DFT results

Cu4AuAgSn4 (space group Pm)
functional: optB88-vdW
volume: 19.4 Å³/atom

β-tin Si (space group I41/amd)
functional: PBE
volume: 15.3 Å³/atom
experiment: Si (Fd-3m): volume 20.02 Å³/atom (298 K, diffraction)

cubic CdPdAl2 (space group #225)
functional: PET-OMAD-S (machine-learned potential)
volume: 16.1 Å³/atom

tetragonal GaAlO3 (space group #140)
functional: LDA
volume: 9.1 Å³/atom

K2CuGaH6 (space group Fm-3m), at 3 GPa
functional: revPBE
volume: 10.9 Å³/atom

PbSnHf2O6 (space group P4/mmm)
functional: MACE-MPA-0 (machine-learned potential)
volume: 14.3 Å³/atom

trigonal ordered Mg0.5Zn0.5O (space group #156), biaxial ε_∥ = +2%, (0001) plane
functional: PBE+D3(BJ)
volume: 12.2 Å³/atom

monoclinic nickel tungsten oxide (space group #13), ε_[100] = +2%, uniaxial
functional: SevenNet-l3i5 (machine-learned potential)
remark: not the ground state
volume: 11.3 Å³/atom
experiment: unstrained NiWO4 (P2/c): volume 10.65 Å³/atom (diffraction)

monoclinic HfTa2NbC4 (space group #10)
functional: r2SCAN
volume: 11.5 Å³/atom

cubic BaMoO3 (space group #221), external pressure of 20 GPa
functional: r2SCAN
volume: 12.1 Å³/atom

trigonal ordered K1.5Na0.5WO3 (space group #147)
functional: SevenNet-0 (machine-learned potential)
volume: 21.1 Å³/atom

rhombohedral ordered CdSe0.5Te0.5 (space group #160)
functional: r2SCAN
volume: 32.0 Å³/atom

trigonal Ga2NP (space group #156)
functional: r2SCAN
volume: 15.6 Å³/atom

Fe2PBr (space group R-3m), at 3 GPa
functional: PET-OMat-S (machine-learned potential)
volume: 14.7 Å³/atom

hexagonal ordered W0.5Mo0.5SSe (space group #187), ε_[1-100] = -1%, uniaxial
functional: GFN1-xTB (tight binding)
volume: 18.1 Å³/atom

trigonal ordered Ge0.5SiSn0.5C (space group #156)
functional: SevenNet-0 (machine-learned potential)
volume: 15.6 Å³/atom